With PBE, we obtain for BaCsSb$_{4}$ [#6] (-0.5% equibiaxial strain in (100)) a unit cell dimension a of 5.506 Å, a b-axis lattice constant of 4.295 Å, a unit cell dimension c of 10.54 Å, a density of 5.127 g/cc, an average nearest-neighbor distance ⟨d$_{NN}$⟩ of 3.166 Å and a shortest Ba–neighbor distance in the first coordination shell of 3.503 Å. With PBE+U, we obtain for V$_{3}$CrTl$_{2}$O$_{8}$ [#12] a unit cell dimension a of 11.06 Å, a b-axis lattice constant of 6.409 Å, a unit cell dimension c of 6.406 Å and a conventional-cell β of 125.2 °. Calculations on V$_{3}$Nb$_{2}$TaN$_{6}$ [#6] (-3% [010] uniaxial strain) with PBEsol yield a unit cell dimension a of 5.665 Å, a b-axis lattice constant of 2.759 Å, a unit cell dimension c of 7.413 Å, a density of 8.870 g/cc, an average nearest-neighbor distance ⟨d$_{NN}$⟩ of 2.089 Å and a shortest Nb–neighbor distance in the first coordination shell of 2.106 Å. With PBE, we obtain for SnGe$_{3}$Si$_{2}$N$_{8}$ [#6] (+1% equibiaxial strain in (001)) a unit cell dimension a of 8.047 Å, a b-axis lattice constant of 3.142 Å, a unit cell dimension c of 8.066 Å, a density of 4.676 g/cc, an average nearest-neighbor distance ⟨d$_{NN}$⟩ of 1.821 Å and a shortest N–neighbor distance in the first coordination shell of 1.762 Å. Calculations on Sn$_{3}$In$_{5}$Au$_{3}$Sb [#38] (-0.75% equibiaxial strain in (001)) with PBEsol yield a unit cell dimension a of 4.604 Å, a b-axis lattice constant of 9.692 Å, a unit cell dimension c of 13.67 Å, a density of 8.943 g/cc, an average nearest-neighbor distance ⟨d$_{NN}$⟩ of 2.848 Å and a shortest Sb–neighbor distance in the first coordination shell of 3.055 Å. Calculations on AgGd$_{2}$Ge$_{3}$ [#69] with PBE+U yield a unit cell dimension a of 8.167 Å, a b-axis lattice constant of 8.658 Å and a unit cell dimension c of 14.90 Å. Calculations on WNbCo$_{2}$O$_{8}$ [#12] with PBE+U yield a unit cell dimension a of 9.644 Å, a b-axis lattice constant of 9.051 Å, a unit cell dimension c of 7.836 Å and a conventional-cell β of 114.3 °. As measured, unstrained LaF3 (P-3c1) has a density of 5.94 g/cm³ (given as specific gravity). Calculations on LaF$_{3}$ [#62] (-1% [100] uniaxial strain) with PBE yield a unit cell dimension a of 6.928 Å, a b-axis lattice constant of 7.389 Å, a unit cell dimension c of 4.592 Å, a density of 5.535 g/cc, an average nearest-neighbor distance ⟨d$_{NN}$⟩ of 2.469 Å and a shortest La–neighbor distance in the first coordination shell of 2.469 Å. Calculations on CuCoSi$_{2}$ [#26] (+1% equibiaxial strain in (001)) with PBEsol yield a unit cell dimension a of 3.360 Å, a b-axis lattice constant of 5.702 Å, a unit cell dimension c of 5.132 Å, a density of 6.035 g/cc, an average nearest-neighbor distance ⟨d$_{NN}$⟩ of 2.280 Å and a shortest Si–neighbor distance in the first coordination shell of 2.244 Å. With rev-vdW-DF2, we obtain for W$_{2}$Se$_{3}$Te [#156] (+1% equibiaxial strain in (0001)) a unit cell dimension a of 3.392 Å, a unit cell dimension c of 13.29 Å, a density of 9.182 g/cc, an average nearest-neighbor distance ⟨d$_{NN}$⟩ of 2.588 Å, a shortest Te–neighbor distance in the first coordination shell of 2.723 Å and a d$_{max}$ from Te to its first coordination shell of 2.723 Å. Calculations on Hg$_{2}$Cd$_{4}$SeS$_{5}$ [#156] (+3% equibiaxial strain in (11$\bar{2}$0)) with PBEsol yield a unit cell dimension a of 4.225 Å, a unit cell dimension c of 20.98 Å, a density of 5.755 g/cc, an average nearest-neighbor distance ⟨d$_{NN}$⟩ of 2.562 Å, a shortest Hg–neighbor distance in the first coordination shell of 2.569 Å and a d$_{max}$ from Hg to its first coordination shell of 2.579 Å. With PBEsol, we obtain for Mo$_{2}$CrTaN$_{4}$ [#187] (-1.5% [11$\bar{2}$0] uniaxial strain) a unit cell dimension a of 2.819 Å, a unit cell dimension c of 11.14 Å, a density of 10.52 g/cc, an average nearest-neighbor distance ⟨d$_{NN}$⟩ of 2.115 Å, a shortest Ta–neighbor distance in the first coordination shell of 2.161 Å and a d$_{max}$ from Ta to its first coordination shell of 2.171 Å. Experiment gives Li2La2Ti3O10 (I4/mmm) at ambient pressure a = 3.83, c = 26.56 Å (powder X-ray diffraction). With PBEsol, we obtain for Li2La2Ti3O10 [I4/mmm] (at 12 GPa) a unit cell dimension a of 3.808 Å, a unit cell dimension c of 24.17 Å, a density of 5.641 g/cc, an average nearest-neighbor distance ⟨d$_{NN}$⟩ of 1.939 Å, a shortest La–neighbor distance in the first coordination shell of 2.479 Å and a d$_{max}$ from La to its first coordination shell of 2.807 Å. In the lab, AgLi3 (Fm-3m) shows a = 6.515 Å (X-ray powder diffraction). Calculations on AgLi$_{3}$ [#225] with PBEsol yield a unit cell dimension a of 6.368 Å, a density of 3.311 g/cc, an average nearest-neighbor distance ⟨d$_{NN}$⟩ of 2.757 Å, a shortest Ag–neighbor distance in the first coordination shell of 2.757 Å and a d$_{max}$ from Ag to its first coordination shell of 2.757 Å. With PBE, we obtain for NbTaK$_{2}$O$_{6}$ [#160] (+1.5% equibiaxial strain in (0001)) a unit cell dimension a of 5.801 Å, a unit cell dimension c of 13.94 Å, a density of 5.493 g/cc, an average nearest-neighbor distance ⟨d$_{NN}$⟩ of 2.093 Å, a shortest O–neighbor distance in the first coordination shell of 1.916 Å and a d$_{max}$ from O to its first coordination shell of 2.168 Å. Calculations on TlKTeCl$_{6}$ [#131] (P = 4.5 GPa) with LDA yield a unit cell dimension a of 6.637 Å, a unit cell dimension c of 9.382 Å, a density of 4.691 g/cc, an average nearest-neighbor distance ⟨d$_{NN}$⟩ of 2.665 Å, a shortest K–neighbor distance in the first coordination shell of 3.312 Å and a d$_{max}$ from K to its first coordination shell of 3.321 Å. With r2SCAN, we obtain for Ti2HfCN2 [I4/mmm] a unit cell dimension a of 3.123 Å, a unit cell dimension c of 12.99 Å, a density of 8.234 g/cc, an average nearest-neighbor distance ⟨d$_{NN}$⟩ of 2.118 Å, a shortest Ti–neighbor distance in the first coordination shell of 2.076 Å and a d$_{max}$ from Ti to its first coordination shell of 2.209 Å. Measurements on NbP (I41md) find a = 3.325, c = 11.38 Å (NbP type, room-temperature phase) and a density of 6.5 g/cm³ (tetragonal, 298 K). With PBE, we obtain for NbP [I41md] a unit cell dimension a of 3.342 Å, a unit cell dimension c of 11.45 Å, a density of 6.435 g/cc and an average nearest-neighbor distance ⟨d$_{NN}$⟩ of 2.542 Å. Measurements on TiSi2 (Fddd) find a = 4.8, b = 8.268, c = 8.552 Å (diffraction, on the paper's own axes). Measurements on unstrained TiSi2 (Fddd) find a density of 4.1 g/cm³. Calculations on C54 TiSi$_{2}$ (-1.2% equibiaxial strain in (001)) with PBE yield a unit cell dimension a of 4.746 Å, a b-axis lattice constant of 8.166 Å, a unit cell dimension c of 8.598 Å, a density of 4.148 g/cc, an average nearest-neighbor distance ⟨d$_{NN}$⟩ of 2.539 Å and a shortest Ti–neighbor distance in the first coordination shell of 2.557 Å. As measured, CaZrO3 (Pm-3m) at ambient pressure has a = 4.02 Å (diffraction). As measured, CaZrO3 (perovskite type, Pnma) at ambient pressure has a density of 4.621 g/cm³ (X-ray cell volume). Calculations on cubic CaZrO3 [Pm-3m] (at 1.5 GPa) with r2SCAN yield a unit cell dimension a of 4.100 Å, a density of 4.320 g/cc, an average nearest-neighbor distance ⟨d$_{NN}$⟩ of 2.220 Å, a shortest Zr–neighbor distance in the first coordination shell of 2.050 Å, a d$_{max}$ from Zr to its first coordination shell of 2.050 Å and a relative volume variation of -0.870 %. Calculations on HfCoGa5 [P4/mmm] (+0.5% biaxial strain in the (001) plane) with PBE yield a unit cell dimension a of 4.174 Å, a unit cell dimension c of 6.606 Å, a density of 8.453 g/cc, an average nearest-neighbor distance ⟨d$_{NN}$⟩ of 2.583 Å, a shortest Co–neighbor distance in the first coordination shell of 2.459 Å and a d$_{max}$ from Co to its first coordination shell of 2.459 Å. Experimentally, KIO3 (P1) has a = 7.744, b = 7.718, c = 7.733 Å (on the paper's own axes) and a density of 3.89 g/cm³ (triclinic). Calculations on KIO3 [P1] with r2SCAN yield a unit cell dimension a of 7.674 Å, a b-axis lattice constant of 7.687 Å, a unit cell dimension c of 7.700 Å, a density of 4.042 g/cc and a d$_{min}$(K–any atom) of 2.736 Å. With PBE+U, we obtain for CrCdCuF$_{6}$ [#163] a unit cell dimension a of 5.445 Å and a unit cell dimension c of 9.590 Å. With PBEsol, we obtain for ScMg$_{4}$RbAs$_{4}$ [#10] a unit cell dimension a of 7.056 Å, a b-axis lattice constant of 4.324 Å, a unit cell dimension c of 7.647 Å, a density of 3.754 g/cc, an average nearest-neighbor distance ⟨d$_{NN}$⟩ of 2.686 Å and a conventional-cell β of 90.57 °. With PBEsol, we obtain for an atomically thin sheet of BiSbSeTe$_{2}$ (-1.5% uniaxial strain along the shortest lattice vector) a unit cell dimension a of 4.146 Å, a b-axis lattice constant of 7.333 Å, an average nearest-neighbor distance ⟨d$_{NN}$⟩ of 2.970 Å, a vertical distance between the top and bottom atoms of 7.174 Å, a shortest Bi–neighbor distance in the first coordination shell of 3.029 Å and a d$_{max}$ from Bi to its first coordination shell of 3.057 Å. Calculations on Mg2SnGeO6 [R3] (+1.6% uniaxial strain along [1-100]) with PBEsol yield a unit cell dimension a of 5.186 Å, a unit cell dimension c of 13.81 Å, a density of 5.263 g/cc, an average nearest-neighbor distance ⟨d$_{NN}$⟩ of 1.958 Å, a shortest Ge–neighbor distance in the first coordination shell of 1.875 Å and a d$_{max}$ from Ge to its first coordination shell of 1.996 Å. Calculations on LaYGa2O6 [P4/mmm] (at 2 GPa) with PBEsol yield a unit cell dimension a of 3.815 Å, a unit cell dimension c of 7.623 Å, a density of 6.933 g/cc, an average nearest-neighbor distance ⟨d$_{NN}$⟩ of 2.056 Å, a shortest O–neighbor distance in the first coordination shell of 1.881 Å and a d$_{max}$ from O to its first coordination shell of 1.930 Å. With r2SCAN, we obtain for Zr$_{2}$LaNaO$_{6}$ [#38] a unit cell dimension a of 8.310 Å, a b-axis lattice constant of 5.778 Å, a unit cell dimension c of 5.856 Å, a density of 5.200 g/cc, an average nearest-neighbor distance ⟨d$_{NN}$⟩ of 2.134 Å and a d$_{min}$(Zr–any atom) of 2.035 Å. In experiments on NiSe (P63/mmc), a = 3.661, c = 5.356 Å (hexagonal NiAs type, 293 K, powder X-ray diffraction) and the density is 7.2 g/cm³ (hexagonal, 298 K). Calculations on hexagonal NiSe [P63/mmc] with PBE yield a unit cell dimension a of 3.703 Å, a unit cell dimension c of 5.225 Å, a density of 7.370 g/cc and an average nearest-neighbor distance ⟨d$_{NN}$⟩ of 2.505 Å. With PBE, we obtain for SiSn [#15] (-0.5% equibiaxial strain in (001)) a unit cell dimension a of 8.537 Å, a b-axis lattice constant of 8.533 Å, a unit cell dimension c of 7.298 Å, a density of 4.470 g/cc, an average nearest-neighbor distance ⟨d$_{NN}$⟩ of 2.501 Å and a shortest Si–neighbor distance in the first coordination shell of 2.381 Å. Calculations on an atomically thin sheet of Pt$_{2}$SnSSe$_{5}$ (+1% in-plane uniaxial strain perpendicular to the shortest lattice vector) with PBE yield a unit cell dimension a of 3.748 Å, a b-axis lattice constant of 19.62 Å, an average nearest-neighbor distance ⟨d$_{NN}$⟩ of 2.516 Å, a vertical distance between the top and bottom atoms of 3.014 Å, a shortest S–neighbor distance in the first coordination shell of 2.416 Å and a d$_{max}$ from S to its first coordination shell of 2.447 Å. With PBE, we obtain for In3AlSb4 [Pm] a unit cell dimension a of 7.979 Å, a b-axis lattice constant of 4.604 Å, a unit cell dimension c of 15.18 Å, a density of 5.114 g/cc, an average nearest-neighbor distance ⟨d$_{NN}$⟩ of 2.794 Å and a conventional-cell β of 90.03 °.